Simulation summary

When P₂Ra₂Se₆ in R3̄m is calculated with r²SCAN+rVV10, the volume is 29.1 Å³/atom.
We ran DFT-r2SCAN on I₂O₆Zn in P2₁ and found that its density is 5.15 g/cm³, its energy above competing phases is -88 meV/atom and its cohesive energy is 2.96 eV/atom. Experiment gives I2O6Zn (phase not stated) a density of 5.063 g/cm³ (278 K).
We ran r²SCAN+rVV10 on AgO₂Sr in P4/mmm and found that its magnetic moment is 0.00 μB/atom.
We ran r²SCAN+U on fresnoite-type Na₂O₈P₂V and found that its volume is 12.8 Å³/atom. Experimentally, Na2O8P2V (P21/c) has a volume of 12.26 Å³/atom (diffraction).